Simulation summary

Q: What does r²SCAN give for the (211) surface of Ta2WOs (space group Fm-3m)?
A: The electron work function is 4.12 eV.

Q: What does r²SCAN give for BaSrSiO$_{4}$ (space group #164)?
A: The magnetization M is 0.00 Bohr magnetons per atom.

Q: What does r²SCAN give for the (11$\bar{2}$0) surface of lithium chloride (LiCl) (space group #186)?
A: The surface energy γ is 0.26 J/m^2.

Q: What does GGA-PBEsol give for orthorhombic rhodium germanide?
A: The E$_{f}$ is -0.59 eV per atom.
Measurements on it find a formation enthalpy of -113.8 kJ/mol (direct synthesis calorimetry).

Task: estimate the r²SCAN result for TiRh (space group P4/mmm) (remark: the magnetic order is undecided).
Answer: largest atom-resolved magnetic moment 0.28 μ_B, μ$_{0M}$ 0.00 T, Fermi-level spin polarization magnitude 0.00 % and energy of the lowest non-ferromagnetic order relative to the ferromagnetic state -2 meV per magnetic atom

Q: What does r2SCAN+rVV10 give for BaAs$_{2}$P (space group #12)?
A: The E$_{f}$ is -0.80 eV per atom.

Task: estimate the r²SCAN result for Pt$_{2}$HfSi (space group #62).
Answer: atomic volume 15.9 A^3/atom

Q: What does r²SCAN give for CaNiSi$_{3}$ (space group #107)?
A: The ρ is 3.82 g/cm^3, the E$_{hull}$ (compound itself excluded from the hull) is 13 meV atom⁻¹, the cohesion energy is 4.64 eV per atom and the total DOS at the Fermi energy is 0.27 per eV per atom.